Simulation summary

Q: What does PBE+U give for RuCrSr₂O₆ (Cmc2₁, no. 36)?
A: The cell volume per atom is 12.8 Å3/atom.

Task: estimate the r2SCAN meta-GGA result for CoCs₂Br₄ (Pnma, no. 62).
Answer: magnetic moment 0.00 μB/atom

Task: estimate the r2SCAN meta-GGA result for Al₂ZnC₂ (R3̄m, no. 166).
Answer: cell volume per atom 12.9 Å3/atom

Q: What does r2SCAN meta-GGA give for PtBa₂ (R3̄m, no. 166)?
A: The cell volume per atom is 46.0 Å3/atom.

Task: estimate the PBE0 result for Cs₂AsF₅ (I4mm, no. 107).
Answer: calculated minimum direct band gap 6.85 eV and ρ 3.82 g/cc

Q: What does the Bethe-Salpeter equation (on r2SCAN's bands) give for Na2H2F3(HF2) (Cm)?
A: The Eb^BSE (lowest singlet exciton) is 2.381 eV, the splitting between the lowest singlet and the lowest bright exciton is 364 meV, the offset above S1 of the lowest singlet exciton that is not optically dark is 364 meV, the total oscillator strength per unit volume of the lowest-energy bright exciton is 1.94 per nm³, the polarization-maximized oscillator strength of the lowest bright excitonic transition is 5.8 per nm³ and the singlet–triplet exchange splitting of the lowest exciton is 193.0 meV.

Task: estimate the r2SCAN with independent particles and G0W0's gap result for Cs2Cd3Nb2S9 (P1) (gap: G0W0, wavelength: 589, thickness: 500).
Answer: variation of the optical absorption onset with polarisation 0.07 eV, optical absorption coefficient α at 589 nm 0.00 per μm, maximum theoretical power conversion efficiency (PCE) of a solar absorber layer 500 nm thick 0.8 %, ion-clamped dielectric constant within the independent-particle approximation (IPA) 4.44 and νd 13.6

Q: What does r2SCAN meta-GGA give for Mn₂Mg₃Na₅Se₁₀ (C2/m, no. 12)?
A: The magnetic moment is 0.28 μB/atom.

Task: estimate the r2SCAN meta-GGA result for Sn₃NiCa (I4mm, no. 107).
Answer: ρ 6.37 g/cc, energy above the convex hull of competing phases 55 meV per atom, cohesive energy 3.66 eV/atom and D(EF) 0.32 per eV per atom

Q: What does r2SCAN meta-GGA give for Mn4Pd5Sn4 (P-43m)?
A: The cell volume per atom is 18.7 Å3/atom.

Q: What does r2SCAN meta-GGA give for Mn₃CuNaSe₄ (Cm, no. 8)?
A: The ρ is 4.36 g/cc, the energy above the convex hull of competing phases is 18 meV per atom and the cohesive energy is 3.63 eV/atom.

Task: estimate the DFT (PBE) result for CoHfAs (Pnma, no. 62) (treated as non-magnetic).
Answer: ΔEf -0.79 eV/atom

Q: What does r2SCAN meta-GGA give for Au₁₃Na₅ (R3m, no. 160)?
A: The K0 is 83 GPa.

Task: estimate the r2SCAN meta-GGA result for cubic Laves phase Pt₂Pr (remark: 4f moments left out).
Answer: magnetic moment 0.00 μB/atom

Q: What does HSE06 hybrid DFT give for SrAgTeF (P4/nmm, no. 129)?
A: The calculated band-gap energy is 2.22 eV.

Task: estimate the HSE06 hybrid DFT result for Li2GeN2 (P-3m1).
Answer: ΔEf -0.27 eV/atom

Task: estimate the HSE06 hybrid DFT result for Pd₃Na₂S₄ (Immm, no. 71).
Answer: calculated minimum direct band gap 1.44 eV

Q: What does r2SCAN meta-GGA give for Zn₄NaAs₃ (R3̄m, no. 166)?
A: The ρ is 5.23 g/cc, the energy above the convex hull of competing phases is -16 meV per atom and the cohesive energy is 2.30 eV/atom.

Q: What does r2SCAN meta-GGA give for Os₂NbLu (0 0 1) (P4/mmm, no. 123)?
A: The surface energy is 2.42 J/m^2.

Q: What does DFT (PBE) give for NaBaBi (P-62m)?
A: The ΔEf is -0.79 eV/atom.

Q: What does r2SCAN meta-GGA give for Be2VN3 (P-3m1)?
A: The magnetic moment is 0.00 μB/atom.

Task: estimate the r2SCAN meta-GGA result for Cr₂B (Fddd, no. 70).
Answer: magnetic moment 0.00 μB/atom

Q: What does r2SCAN meta-GGA give for CoMn₂AsN (I4/mcm, no. 140)?
A: The ρ is 6.83 g/cc, the energy above the convex hull of competing phases is 165 meV per atom, the cohesive energy is 4.04 eV/atom and the D(EF) is 0.34 per eV per atom.

Task: estimate the r2SCAN meta-GGA result for BaCuF4 (R-3).
Answer: cell volume per atom 16.0 Å3/atom
In experiments on BaCuF4 (Cmc21), the volume is 14.46 Å³/atom (diffraction).